compound	symmetry	case	expt.	functional	remark	result
(0001)-oriented hexagonal diamond elemental tin surface	P6₃/mmc, hexagonal	7.6 Å film, hydrogen-capped	-	PBEsol	-	ionization potential 4.6 eV
InScTe₃	Cm, monoclinic	atomically thin sheet, 1 layer	-	LDA	doubtful: the gap is so narrow that the bands may be crossed or inverted	theoretical direct gap E_g,dir 1.009 eV
ordered Al₀.₅In₀.₅Sb₀.₇₅As₀.₂₅	Cmm2, orthorhombic	-	-	PBE	-	modulus of rigidity (Hill average) 25.11 GPa; Young's modulus E in the Hill approximation 63.25 GPa; ΔE_mix vs. P4̄3m In₄Sb₃As and P4̄3m Al₄Sb₃As 13.38 meV per atom; ν_H 0.260; estimated Vickers hardness (empirical correlation) 3.791 GPa; longitudinal sound velocity v_l (polycrystalline) 4.034 km/s
BaPtP	P2₁3, cubic	K at the Ba position (KBa), 1 in 8	-	MACE-MPA-0 (machine-learned potential)	-	substitutional energy 1.3 eV
Bi₃SbS₂TeSe₃	Cm, monoclinic	-	-	PET-OMAD-S (machine-learned potential)	doubtful: it includes the strain energy of another functional's geometry	heat of formation -0.3 eV atom⁻¹
(112̄0)-oriented TiP-type hafnium monophosphide surface	-	9.1 Å film	-	r2SCAN	-	surface energy γ 1.9 J m⁻²
V₃CN₂	P3̄m1, trigonal	-	-	r2SCAN	-	electronic DOS in a window of about ±0.4 eV centered on the Fermi energy 0.712 states/eV per atom
Rb₂LiInCl₆	Fm3̄m, cubic	-	-	GW (G₀W₀@PBE)	-	theoretical bandgap 5.5 eV
InGa₅P₅Sb	P3m1, trigonal	neutral Sb self-interstitial (Sbᵢ), 36-atom cell, from the pure elements	-	PET-OMat-S (machine-learned potential)	-	formation energy E_f 3.2 eV
TiBiRu₂O₆	R3, rhombohedral	-	-	PBEsol	-	V/N 12 A^3/atom
(112̄0)-oriented InBP₂ surface	P3m1, trigonal	3.7 Å film	-	MACE-MPA-0 (machine-learned potential)	-	surface energy γ 0.1 J m⁻²
(101̄0)-oriented wurtzite zinc monoxide surface	-	11.4 Å film	ionisation energy = 7.82 eV ((10-10) face)	vdW-DF-cx	-	ionization potential 6.0 eV
Mg2SnSiN4	Pm	-	-	PBEsol	doubtful: the gap is so narrow that the bands may be crossed or inverted	theoretical bandgap 0.1 eV
AlZr	P6̄m2, hexagonal	vanadium at the Zr position, 1 in 18	-	PBE	-	electronic DOS in a window of about ±0.4 eV centered on the Fermi energy 1.002 states/eV per atom
BaHgPb	C2/m	Sr substituting for Ba, 25% Sr	-	SCAN	-	electronic DOS in a window of about ±0.4 eV centered on the Fermi energy 0.272 states/eV per atom
ordered Zr₀.₅Ti₀.₅SSe	P3̄m1, trigonal	-	-	LDA	doubtful: it includes the strain energy of another functional's geometry	heat of formation -1.4 eV atom⁻¹
LaNiZnSi	Cmmm	(100) surface, 4.2 Å film	-	MACE-MPA-0 (machine-learned potential)	-	surface energy γ 1.1 J m⁻²
ZrTiSi2	-	(100) film, about 10 Å thick (on the ordered crystal's own axes), with Hf for the outermost Zr	-	PBE	-	theoretical bandgap 0.0 eV
half-Heusler TiPtSn	F4̄3m, cubic	vanadium at the Ti position, 1 in 8	-	PBEsol	-	substitutional energy 1.8 eV
(100)-oriented W₅Mo₂ surface	Fmmm, orthorhombic	7.9 Å film	-	PBEsol	-	work function Φ 4.3 eV
Al3As2Sb	Imm2	(100) surface, 6.2 Å film	-	HSE06	-	theoretical bandgap 0.7 eV
Nb₃W₃C₅	Cm, monoclinic	-	-	PBEsol	-	average bond length from Nb to its 5 closest atoms 2.193 Å
Pb2Si	Imm2	(010) surface, 6.9 Å film	-	LDA	doubtful: the cells may differ in a second way, such as a distortion that only some of them made, so their differences needn't come from the stated change	electronic DOS in a window of about ±0.2 eV centered on the Fermi energy 0.389 states/eV per atom
ordered Sn₀.₅Ge₀.₅Te₁.₅Se₀.₅	-	atomically thin sheet	-	r2SCAN+D3(BJ)	-	theoretical bandgap 0.0 eV